crystal, symmetry, system, functional, remark, result, measured
Cd2HgS2Se, P3m1, "biaxial ε∥ = -0.8%, (0001) plane", Stillinger-Weber (force field), without LO-TO splitting, highest phonon wavenumber at q = 0 (without LO–TO splitting) 373 cm^-1, -
rocksalt InN, -, -, PBEsol, -, mean atomic volume 12.6 Å^3/atom, InN (P63mc): volume = 15.39 Å³/atom (diffraction)
WSSe, P-3m1, "+2% uniaxial strain along [11-20], other dimensions held", PBE+D3(BJ), -, average nearest-neighbor distance 2.451 Å; minimum first-shell distance around W 2.412 Å; maximum distance from W to its first-shell neighbors 2.542 Å, -
AlB2-type ZrB2, -, "-3.6% (0001) biaxial strain, out-of-plane dimension fixed", PET-MAD-S 1.6 (machine-learned potential), without LO-TO splitting, highest phonon wavenumber at q = 0 (without LO–TO splitting) 810 cm^-1, -
In4GaPAs4, R3m, +2.4% [0001] uniaxial strain, PET-OMat-S (machine-learned potential), -, E(ε) − E(0) 4.625 meV per atom; longitudinal stress in uniaxial tension (+) or compression (−) 2.183 GPa, -
MgZnSiGeO6, R3, +0.5% [0001] uniaxial strain, PET-OMat-S (machine-learned potential), -, mean atomic volume 9.7 Å^3/atom, -
SnPt3Se8 (tin platinum selenide), C2/m, "biaxial ε∥ = +2%, (100) plane", PBE+D3(BJ), -, cell parameter a 20.70 Å; lattice parameter b 3.876 Å; unit-cell edge length c 6.707 Å; ρ_calc 8.703 g/cm^3; average nearest-neighbor distance 2.563 Å; minimum first-shell distance around Se 2.539 Å, -
Hf3ZrO8 (hafnium zirconium oxide), Amm2, "biaxial ε∥ = -0.75%, (001) plane", PBE, -, maximum distance from Hf to its first-shell neighbors 2.058 Å; relative change in the (001) interplanar spacing 0.328 %, -
InScO3 (indium scandium oxide), C2/m, "biaxial ε∥ = +1%, (010) plane", PBE, -, maximum distance from Sc to its first-shell neighbors 2.299 Å; relative change in the (010) interplanar spacing -0.640 %, -
CaPbTi2O6 (calcium lead titanium oxide), P4/mmm, P = 2 GPa, PBEsol, -, theoretical lowest direct bandgap 2.112 eV, -
WMoS4 (tungsten molybdenum sulfide), P-6m2, -, r2SCAN, doubtful: it includes the strain energy of another functional's geometry, ΔHf -0.93 eV/atom, -
CdZn2O3 (cadmium zinc oxide), I-4m2, "biaxial ε∥ = +1.5%, (001) plane", PBEsol, -, E(ε) − E(0) 1.264 meV per atom; average in-plane stress (tensile positive) 1.042 GPa, -
MoO3 (molybdenum oxide), -, "sheet, under an in-plane biaxial strain of -1.5%", PBE+SOC, -, electron affinity χ 6.75 eV, -
SnGeC14, P-42m, -, PET-OMat-S (machine-learned potential), -, ΔHf 0.99 eV/atom, -
ScAl3O6, R32, R32 order with 50% unlike pairs, SevenNet-0 (machine-learned potential), -, incompressibility 214 GPa, -
PtNi3Si4 (platinum nickel silicide), P4mm, -, PBE, -, density of electronic states g(E) within roughly 0.2 eV on either side of the Fermi level 0.301 states/eV per atom, -